First-principles data

When CdHgZn<sub>2</sub>Se<sub>2</sub>Te<sub>2</sub> in Pmm2 ((1+1) SL) is calculated with PBE0, the calculated band gap is 1.77 eV.
When VSnSe<sub>4</sub> in P2/m is calculated with LDA, the density of states within about 0.4 eV of the Fermi level is 0.615 states/eV per atom, the spin polarisation near the Fermi level is 13.53 % and the largest spin moment on one atom is 0.339 μB.
We ran PBE on CoPdNi<sub>2</sub>Ge<sub>2</sub>Si<sub>2</sub> in Pm ((1+1) SL) (remark: doubtful: it includes the strain energy of another functional's geometry) and found that its energy of formation is -0.39 eV per atom.
When tungsten disulphide in P6<sub>3</sub>/mmc is calculated with PBE+D3(BJ), the static permittivity is 11.7.
When Y<sub>2</sub>Ag<sub>2</sub>MgSn in P3m1 ((1+1) SL) is calculated with PET-MAD-S 1.6 (machine-learned potential), the shear modulus (Hill average) is 27.43 GPa, the Young's modulus (Hill average) is 71.81 GPa, the highest zone-centre vibration of the computed cell is 246.3 cm⁻¹, the Poisson's ratio (Hill average) is 0.309, the longitudinal speed of sound in a polycrystal is 3.991 km/s and the transverse speed of sound in a polycrystal is 2.098 km/s.
When NiVPt in P4/nmm ((1+1) SL) is calculated with PBEsol, the density is 11.68 g/cm³, the mean distance to the nearest neighbour is 2.390 Å, the lattice constant a is 4.019 Å, the lattice constant c is 5.365 Å, the mean distance from Pt to its 4 nearest neighbours is 2.509 Å and the mean distance from V to its 4 nearest neighbours is 2.330 Å.
We ran PBEsol on Pb<sub>2</sub>FeSe<sub>2</sub>Te in P3m1 and found that its volume is 25.4 Å³ per atom.
We ran r2SCAN+rVV10 on a two-dimensional (2D) nanosheet of SbBiSeTe<sub>2</sub> (180°-twisted bilayer, Te-on-Te stacking) (remark: doubtful) and found that its ionization potential is 5.16 eV.
When TiPtSe<sub>2</sub>Te<sub>2</sub> in P3m1 ((1+1) SL) is calculated with PET-MAD-S 1.6 (machine-learned potential), the bulk modulus is 32 GPa.
We ran PBE on Cd<sub>2</sub>TeSe in P4/nmm ((4+4) SL) (remark: doubtful: the k-mesh, or the interpolation on it, may be too coarse) and found that its density of states within about 0.4 eV of the Fermi level is 0.254 states/eV per atom.
When a two-dimensional (2D) nanosheet of lead(II) bromide (parallel bilayer, Br-on-Pb stacking) is calculated with HSE06@PBE, the calculated band gap is 3.50 eV.
We ran r²SCAN on SrLaGe4 in P6/mmm (1 + 1 superlattice) and found that its calculated band gap is 0.00 eV.
We ran PBEsol on PtNiSi<sub>2</sub> in Pmn2<sub>1</sub> and found that its density of states within about 0.4 eV of the Fermi level is 0.271 states/eV per atom.
We ran PBEsol on Sn<sub>3</sub>Ge in P-4m2 and found that its density of states within about 0.4 eV of the Fermi level is 0.110 states/eV per atom.
We ran PBE on rock-salt ZrN in Fm-3m (remark: doubtful) and found that its mean distance to the nearest neighbour is 2.298 Å.
We ran r²SCAN on YTaGe2 in Pmc21 and found that its energy of formation is -0.43 eV per atom.
When NaMgAs in P4/nmm is calculated with PET-MAD-S 1.6 (machine-learned potential), the energy of formation is -0.80 eV per atom.
We ran PBE on Hg<sub>2</sub>MgZnSe<sub>2</sub>Te<sub>2</sub> in Pmm2 ((2+2) SL) and found that its density is 6.053 g/cm³, its mean distance to the nearest neighbour is 2.661 Å, its lattice constant a is 4.434 Å, its lattice constant b is 4.463 Å, its lattice constant c is 25.07 Å and its mean distance from Zn to its 4 nearest neighbours is 2.619 Å.
We ran rev-vdW-DF2 on ZrTiSe2S2 in P-3m1 (2 + 2 superlattice) and found that its density of states within about 0.4 eV of the Fermi level is 0.196 states/eV per atom.
When orthorhombic rhodium silicide is calculated with SCAN (remark: doubtful: it includes the strain energy of another functional's geometry), the energy of formation is -0.90 eV per atom. As measured, RhSi (P213) has a formation enthalpy of -122.17 kJ/mol, or -0.63312 eV/atom.
When TiNiSi in F-43m is calculated with PBE, the calculated band gap is 0.78 eV.
When Ga<sub>4</sub>P<sub>2</sub>AsSb in I-4 is calculated with PET-OMat-S (machine-learned potential), the energy of formation is -0.30 eV per atom.
When TiPtSiGe in Pm ((1+1) SL) is calculated with PBEsol, the energy of formation is -0.60 eV per atom.
We ran r2SCAN+rVV10 on a sheet of Sc2SeTe2 (remark: doubtful) and found that its electron affinity is 4.77 eV.
We ran PBE+D3(BJ) on a two-dimensional (2D) nanosheet of Ga<sub>2</sub>TeSe and found that its energy of formation is -0.35 eV per atom.
We ran SevenNet-0 (machine-learned potential) on lanthanum tantalate in C2/c and found that its energy of formation is -3.30 eV per atom.
We ran LDA on NaAgO in Pmmm (1 + 1 superlattice) and found that its volume is 14.5 Å³ per atom. Experiment gives NaAgO (I-4m2) a volume of 17.37 Å³/atom (diffraction).
When ZrAlFe4 in F-43m (1 + 1 superlattice) is calculated with PBEsol, the volume is 12.8 Å³ per atom.
When a sheet of Bi2S3 (two layers, parallel, S over Bi) is calculated with HSE06+D3(BJ), the electron affinity is 5.12 eV.
When GeZrO<sub>4</sub> in Pc is calculated with SevenNet-l3i5 (machine-learned potential), the shear modulus (Hill average) is 81.34 GPa, the Young's modulus (Hill average) is 213.0 GPa, the highest zone-centre vibration of the computed cell is 744.9 cm⁻¹, the Poisson's ratio (Hill average) is 0.309, the longitudinal speed of sound in a polycrystal is 7.168 km/s and the transverse speed of sound in a polycrystal is 3.768 km/s.
We ran PBEsol on Sc<sub>2</sub>V<sub>2</sub>AlGaAs<sub>2</sub> in Pm ((1+1) SL) and found that its density is 5.621 g/cm³, its mean distance to the nearest neighbour is 2.560 Å, its lattice constant a is 5.170 Å, its lattice constant b is 3.729 Å, its lattice constant c is 6.717 Å and its β of the conventional cell is 90.09 °.
We ran PET-MAD-S 1.6 (machine-learned potential) on AlInB<sub>2</sub>Sb<sub>4</sub> in P-4m2 ((1+1) SL) and found that its energy of formation is 0.25 eV per atom.